DFT results

## LiAgZnBr4 (space group I-4)
GGA-PBEsol results
energy of formation: -1.01 eV per atom

## HgCdSe<sub>2</sub> (space group #160)
GGA-PBEsol results
energy of formation: -0.39 eV per atom

## SrHfN<sub>2</sub> (space group #129), on the lattice of BaHfN2
r²SCAN results
mean distance to the nearest neighbour: 2.209 Å
mean distance from the Sr site to its 5 nearest neighbours: 2.870 Å

## BaAgF<sub>6</sub> (space group #166)
SOGGA results
volume: 14.4 Å³ per atom

## CdIn2GeAs4 (space group I-42m)
GGA-PBEsol results
elastic constant C44: 36.78 GPa
Poisson's ratio (Hill average): 0.296
longitudinal speed of sound in a polycrystal: 4.114 km/s
transverse speed of sound in a polycrystal: 2.215 km/s
elastic Debye temperature: 246.7 K

## AgInGeSe<sub>4</sub> (space group #82), +1.5% uniaxial strain along [001], other dimensions held
r2SCAN+D3(BJ) results
calculated band gap: 1.36 eV
observed: unstrained AgInGeSe4 (tetragonal): band gap 1.58 eV

## In<sub>2</sub>Ga<sub>2</sub>AsP<sub>2</sub>Sb (space group #3), at 1 GPa
GGA-PBEsol results
lowest optical phonon at the zone centre (negative if imaginary): 49.65 cm⁻¹

## RbTl2NbSe4 (space group I-42m)
r²SCAN results
volume: 33.0 Å³ per atom

## Pt<sub>5</sub>S<sub>3</sub>Se<sub>5</sub>Te<sub>2</sub> (space group #156)
r2SCAN+D3(BJ) results
energy of formation: -0.42 eV per atom

## CoCu<sub>2</sub>In (space group #123)
MACE-MPA-0 (machine-learned potential) results
energy of formation: 0.12 eV per atom

## HfTiPd<sub>2</sub>W<sub>2</sub> (space group #44), +1.5% uniaxial strain along [010]
GGA-PBEsol results
density of states within about 0.2 eV of the Fermi level: 1.117 states/eV per atom
energy relative to the unstrained cell: 3.369 meV/atom
uniaxial stress, positive in tension: 3.823 GPa

## K<sub>2</sub>SrPb<sub>2</sub>Se<sub>4</sub> (space group #12)
SevenNet-l3i5 (machine-learned potential) results
shear modulus (Hill average): 4.61 GPa
Young's modulus (Hill average): 12.65 GPa
Poisson's ratio (Hill average): 0.373
longitudinal speed of sound in a polycrystal: 2.199 km/s
transverse speed of sound in a polycrystal: 0.990 km/s
elastic Debye temperature: 101.5 K

## CrNi<sub>5</sub> (space group #65), on the lattice of WNi5
r²SCAN results
density of states within about 0.2 eV of the Fermi level: 1.054 states/eV per atom
spin polarisation near the Fermi level: 8.22 %
largest spin moment on one atom: 2.653 μB

## Cs<sub>4</sub>Au<sub>2</sub>HCl (space group #10)
HSE results
volume: 45.2 Å³ per atom

## SrNi2Si2 (space group I4/mmm)
GGA-PBEsol results
volume: 16.2 Å³ per atom

## MgCdHg2Se4 (space group P3m1)
r²SCAN results
hole mass (harmonic mean over directions): 0.117 m_e

## Ruddlesden-Popper Ba<sub>2</sub>ZrO<sub>4</sub> (space group #139)
r²SCAN results
volume: 16.9 Å³ per atom
observed: volume 17.16 Å³/atom (diffraction)

## InAl<sub>3</sub>BP<sub>5</sub> (space group #160)
GFN1-xTB (tight binding) results
remark: without LO-TO splitting
top optical phonon: 640 cm⁻¹

## Zn2HfO4 (space group C2/m), +1% biaxial strain in the (010) plane
HSE06+BSE results
refractive index at 589 nm with excitons: 2.053

## NiCuAl (space group #63)
GGA-PBEsol results
energy of formation: -0.42 eV per atom

## β-CuPd
GGA-PBEsol results
density of states within about 0.4 eV of the Fermi level: 1.125 states/eV per atom
shear modulus (Hill average): 54.10 GPa
Young's modulus (Hill average): 148.1 GPa
elastic constant C11: 212.8 GPa
elastic constant C12: 176.2 GPa
elastic constant C44: 107.5 GPa

## CdPb<sub>4</sub>Te<sub>5</sub> (space group #139)
GGA-PBEsol results
volume: 32.2 Å³ per atom

## Co3NiSi4 (space group R3)
HSEsol results
calculated band gap: 0.00 eV

## B<sub>2</sub>NP (space group #122)
r²SCAN results
remark: doubtful
mean electron mass: 0.37 electron masses